Calculated properties

tetragonal Co6PdPt (P4/mmm), under uniaxial strain of +1.2% in the [110] direction; r2SCAN-L; net magnetic moment μ: 1.42 μB/atom
monoclinic AgBr2FeI2 (C2); PBEsol; formation energy: -0.45 eV/atom
RhMn3Ag2 (Amm2); HSE06 (remark: not the ground state); net magnetic moment μ: 2.32 μB/atom
Cu2ZnGeS3Te (P1); HSE06; calculated min. direct gap: 1.022 eV
C40 Si2Ti, +1% (10-10) biaxial strain; PBEsol; mean atomic volume: 14.1 Å3/atom [experiment: unstrained Si2Ti (Fddd): volume = 14.14 Å³/atom (diffraction)]
hexagonal CeHgNi (P-62m); SG4; mean density of states in a window of roughly ±0.2 eV centred on EF: 1.645 states/eV per atom
orthorhombic Co3NiRu (Imm2); MACE-MPA-0 (machine-learned potential); formation energy: 0.12 eV/atom
tetragonal In2MoO6 (I-42m); HSE06; D_calc: 6.050 g/cm^3; average distance from each atom to its closest neighbor: 1.948 angstrom; a-axis length: 3.965 angstrom; unit-cell edge length c: 14.72 angstrom; average distance from the In site to its 6 nearest neighbors: 2.192 angstrom
rhombohedral CdGd3O (R-3m), under uniaxial strain of -2% in the [0001] direction; r2SCAN; net magnetic moment μ: 0.00 μB/atom
tetragonal Co2Fe2MnPt (P4mm); PBEsol (remark: doubtful); net magnetic moment μ: 0.00 μB/atom
tetragonal BFeY (P4/nmm), +2% (001) biaxial strain; MACE-MPA-0 (machine-learned potential); mean atomic volume: 16.6 Å3/atom
cubic BBaCaO6Ru (F-43m); MVS (remark: not the ground state); calculated band gap: 0.29 eV
tetragonal Be2Pb3S5 (I4/mmm); r2SCAN; mean atomic volume: 22.8 Å3/atom
tetragonal Ag3Cr (I4/mmm); r2SCAN; mean atomic volume: 17.0 Å3/atom
tetragonal BiS4SbY4 (P4/mmm); MACE-MPA-0 (machine-learned potential); minimum optical phonon frequency ω_min at the Γ point (imaginary modes negative): -38.70 1/cm
Ti2Ge2Te7 (C2/m); PET-OMat-S (machine-learned potential); incompressibility: 21 GPa